Simulation summary

At the DFT-PBEsol level, Te_{S} (site 7 of 12) in germanium disulfide (space group Pc, #7) (1 in 24) shows a lattice parameter a of 6.780 Å, a b-axis lattice constant of 22.73 Å, a lattice parameter c of 6.797 Å, an average distance from the dopant site to its 2 nearest neighbors of 2.582 Å and a per-atom volume change ΔV/V_0 of 0.665 %. At the DFT-PBEsol level, a Cd2HgSeTe2(010) slab (space group Cm, #8) (4.5 Å film) shows a calculated band gap E_g of 1.69 eV. At the DFT-r2SCAN level, Co_{Cu} in calcium nickel copper boride (CaNi3CuB) (space group P6/mmm, #191) (1 in 6) shows a lattice parameter a of 5.057 Å, a lattice parameter c of 6.757 Å, an average distance from the dopant site to its 6 nearest neighbors of 2.470 Å and a per-atom volume change ΔV/V_0 of -0.079 %. At the MACE-MPA-0 (machine-learned potential) level, an intermetallic TiPt2Cu(110) slab (space group P4/mmm, #123) (11.4 Å film) shows a surface energy of 1.43 J/m2. At the DFT-HSE06 level, Au substituting for Sn in PbSn2Se2Te (space group P21) (1 in 8) shows a calculated width of the largest electronic gap close to E_F of 0.781 eV and a calculated energy of the lowest unoccupied state relative to the highest occupied state of 0.000 eV. At the DFT-r2SCAN level, the (11-20) facet of scandium indium aluminum nitride (ScIn2AlN4) (space group R3m, #160) (7.9 Å film) shows a surface energy of 2.14 J/m2. At the DFT-HSE06 level, an intermetallic Ag5Cu3(100) slab (space group C2/m, #12) (9.0 Å film) shows a calculated band gap E_g of 0.00 eV. According to PET-OMat-S (machine-learned potential), neutral v_{Hf} in intermetallic HfMo2 (space group Fd-3m, #227) (24-atom cell, Hf-rich) has a defect formation enthalpy ΔH_f of 4.85 eV. At the DFT-HSE06 level, an intermetallic Sc3PdAg2(110) slab (space group P4/mmm, #123) (9.4 Å film) (remark: doubtful: it includes the strain energy of another functional's geometry) shows a surface energy of 1.22 J/m2. According to HSE12s, Sn_{Ge} in cobalt nickel germanide (CoNiGe4) (space group Fmmm, #69) (1 in 16) has a D(E) averaged from about 0.4 eV below to about 0.4 eV above E_F of 0.261 states/eV per atom. At the TM level, Te substituting for V in Sr3V2O8 (space group R-3m) (1 in 4) shows a calculated width of the largest electronic gap close to E_F of 2.036 eV and a calculated energy of the lowest unoccupied state relative to the highest occupied state of 0.000 eV. Experiment gives undoped Sr3V2O8 (R-3m) a band gap of 3.45 eV (powder, 295 K, UV-visible diffuse reflectance). At the TM level, CdSe2Te3Zn4 (space group R3m, #160) (remark: doubtful: it includes the strain energy of another functional's geometry) shows a ΔH_f of -0.40 eV per atom.